DFT results

At the DFT-r2SCAN level, CrNi(112) surface (space group P4/mmm) shows an electron work function of 4.0 eV.

At the DFT-r2SCAN level, LuPaO₄ (space group P4/mmm) (temperature: 300) shows a κph ∥ c (300 K, BTE, r2SCAN) of 9.56 W/m·K.

At the r2SCAN+rVV10 level, NaAgIn₂Se₄ (space group R3̄m) shows a compression modulus of 56 GPa.

At the r2SCAN+rVV10 level, BiWO₄F (space group P2₁/c) shows a ΔHf of -2.2 eV/atom.

According to phonons at Γ and the response to a field (r2SCAN+rVV10), LiZr3Co3SnBi2 (space group P3m1) (temperature: 900, bands: hse06, carriers: holes, doping: 19) has a low-frequency dielectric constant used as input to AMSET of 30.0 and an effective polar-optical-phonon (POP) energy of 33 meV.

According to DFT-r2SCAN, CrZr₆I₁₂ (space group R3̄) has a mass density of 5.18 g cm⁻³, an E_compound − E_competing phases of -19 meV/atom and an atomisation energy per atom of 3.78 eV/atom.

According to r2SCAN+rVV10, Ag₂HgP₈ (space group P2₁/c) has a ΔHf of 0.0 eV/atom.

According to DFT-r2SCAN, MgZr₂N₃ (space group Pnma) has a reflectance contrast between polarisations at 555 nm of 4 points.

According to DFT-r2SCAN, Ca₅Sm₂Rh (space group C2/m) has a ΔHf of -0.2 eV/atom.

At the linear response in r2SCAN level, V₃Mo₃C₅ (space group Cm) (spin-orbit: if heavy) shows a λe-ph of 0.50.

At the r2SCAN+rVV10 level, Li₄FeH₆ (space group R3̄c) shows a magnetic moment of 0.0 μ_B/atom.

According to DFT-r2SCAN, tantalum disilicide (space group I4/mmm) has a mass density of 9.06 g cm⁻³, an atomisation energy per atom of 6.12 eV/atom and a density of states at the Fermi level of 0.258 per eV per atom. In experiments on TaSi2 (P6222), the density is 9.1 g/cm³ (ceramic, 298 K).

At the DFT-r2SCAN level, Sc2ZrRu3 (space group P-3m1) shows a mass density of 8.07 g cm⁻³, an E_compound − E_competing phases of 0 meV/atom and a density of states at the Fermi level of 0.52 per eV per atom.

At the DFT-r2SCAN level, In₁₁S₁₆ (space group R3̄m) shows a mean atomic volume of 24 A^3/atom.

According to DFT-r2SCAN, Mn₂TiO₆(100) surface (space group P4₂/mnm) has a surface energy γ of 1.3 J m⁻².

According to isotropic Eliashberg theory in r2SCAN, Ba₂Ni₂Cu (space group R3̄m) (spin-orbit: if heavy) has a r2SCAN superconducting transition temperature from isotropic Eliashberg theory including any spin-orbit correction of 0.0 K.

According to HSEsol, RbTlHg₂Cl₆ (space group P4/mmm) has a mean atomic volume of 27 A^3/atom.

At the DFT-r2SCAN level, cubic Laves phase PrOs₂ shows a mean atomic volume of 19 A^3/atom. In experiments on it, the volume is 18.75 Å³/atom (diffraction).

At the G0W0@r2SCAN (with r2SCAN's spin-orbit coupling added) level, LiNbO2 (space group P63/mmc) shows a calculated lowest direct energy gap at the G0W0 level including spin–orbit interaction of 2.39 eV and a calculated difference between the direct and fundamental band gaps (G0W0+SOC) of 0.00 eV.

According to DFT-HSE06, ThTeSe₂ (space group P2₁/m) (carriers: both) has a minimum vertical separation between the two lowest conduction bands near the CBM (HSE06, up to 5 eV) of 0.18 eV, a smallest eigenvalue of the HSE06 hole effective mass tensor of 0.51 mₑ, a HSE06 hole effective mass along the heaviest direction of 3.21 mₑ, an assured HSE06 hole DOS effective mass of 1.61 mₑ, a HSE06 hole complexity factor of 2.4 and an assured HSE06 complexity factor for holes of 2.4.

At the r2SCAN+rVV10 with independent particles and HSE06's gap, at long wavelengths level, DyHS (space group P4/nmm) shows a zero-frequency birefringence at the independent-particle level of 0.055 and an independent-particle refractive index in the long-wavelength limit of 2.67.

At the DFT-r2SCAN level, LiAuAl₂(110) surface (space group Fm3̄m) shows a surface energy γ of 0.5 J m⁻².

According to DFT-HSE06, AgCuAl₂Te₄ (space group I4̄2m) has a calculated Eg of 1.5 eV.

According to DFT-HSE06, Rb₄ZnGa₁₂Sb₄P₆ (space group I4̄3m) has a calculated Eg of 1.4 eV.

According to r2SCAN+rVV10 (on a learned potential's structures, which DFT didn't relax again where its forces were small, with any size correction from that potential's own relaxations), Li3AgPb2Te4 (space group P3m1) (ion: Li, by: vacancy, directions: 1) (remark: here with no correction for the supercell's size) has a V_Li hopping barrier E_mig for the easiest percolating pathway of 0.33 eV.

At the r2SCAN+rVV10 level, TaSi₂P₄ (space group R3m) (remark: the magnetic order is undecided) shows a magnetic moment of 0.0 μ_B/atom.

At the r2SCAN, for the best-conducting or the mean polarisation level, Co₅Ga₈ (space group P4/mmm) (wavelength: 555, thickness: 10) (remark: above a zero of ε1 at 0.28 eV that is too damped to count) shows a lowest plasmon excitation energy (polarization-averaged or polarized along the best-conducting direction) of 15.48 eV.

According to DFT-r2SCAN, Mg₄B₄O (space group P3̄m1) has a mass density of 2.65 g cm⁻³, an E_compound − E_competing phases of 65 meV/atom, an atomisation energy per atom of 4.54 eV/atom and a density of states at the Fermi level of 0.24 per eV per atom.

According to DFT-r2SCAN, BiGa₂O₄ (space group I4₁/amd) has a spectral width of the transparent region above the lowest plasmon frequency of 1.27 eV, a spectral width of the hyperbolic region of 1.74 eV, a C* (CIE L*C*h) of 48, a lightness in CIE L*a*b* colour space of 47, an a* (redness/greenness) of 43 and a b* of 21.

According to DFT-r2SCAN, inverse spinel magnesium indium oxide (space group Imma) has a ΔHf of -2.1 eV/atom.

According to DFT-r2SCAN, Co₆AlGe(112) surface (space group P4/mmm) has a surface energy γ of 2.0 J m⁻².

According to perturbation theory (r2SCAN), beryllium arsenide (space group Ia3̄) (temperature: 900, bands: hse06, carriers: holes, doping: 19) has an ion-clamped dielectric constant passed to AMSET of 9.7.